DFT-r2SCAN predicts that tetragonal FeAl2Te4 (I-4) has a mass per unit volume of 4.70 g/cm3, a decomposition energy (negative if stable) of 39 meV atom⁻¹ and a cohesion energy of 3.39 eV atom⁻¹. a Pourbaix diagram (r2SCAN, with tabulated energies of ions and oxides) predicts that hexagonal Ni6GeP2 (P-62c) (pH: 7) has a ΔG_pbx (pH 7, 0 V) of 0.26 eV atom⁻¹, a mole fraction of constituent elements other than O and H leached or evolved as gas at 0 V, pH 7 of 22 % and a PBR based on oxygen-containing solid products (pH 7, 0 V) of 0.0. DFT-r2SCAN gives the (11-20) facet of rhombohedral TiTa2W3Re4 (R-3m) a workfunction of 4.80 eV. DFT-r2SCAN predicts that the (01-12) facet of rhombohedral InTa4Se8 (R3m) has a surface energy per unit area of 0.39 J/m². DFT-r2SCAN predicts that monoclinic NaLiPtCuSn2 (P2_1/c) has a mass per unit volume of 7.22 g/cm3, a decomposition energy (negative if stable) of 106 meV atom⁻¹, a cohesion energy of 3.46 eV atom⁻¹ and a density of states at the Fermi level of 0.35 per eV per atom. DFT-r2SCAN gives triclinic Ba8Sr7Ca8GdTaMo7O48 (P1) a bulk elastic modulus of 121 GPa. DFT-HSE06 gives monoclinic Cu16Se3S5 (Pm) a calculated smallest direct band-gap energy E_g,dir of 0.86 eV. HSE06, as a correction to r2SCAN+rVV10 gives the (101) surface of CsTbTeI2 (Pnma) (against: Si) (remark: 4f levels left out) an ionization potential from the HSE06 hybrid functional of 5.62 eV and an electron affinity (EA) from the HSE06 hybrid functional of 2.85 eV. DFT-HSE06 gives rhombohedral Ac3Cu3P4 (R-3m) a calculated smallest direct band-gap energy E_g,dir of 0.37 eV and a calculated E_gap with SO coupling of 0.16 eV. r2SCAN+rVV10 gives the (100) facet of tetragonal Ba5BeB2N6 (I4/mmm) an ionization potential (IP) of 1.35 eV. DFT-HSE06 predicts that BeSiN2 (P-4m2) has a calculated smallest direct band-gap energy E_g,dir of 4.92 eV. r2SCAN+rVV10 gives orthorhombic Hf4Ge2Si4SbTe (Amm2) a bulk elastic modulus of 116 GPa.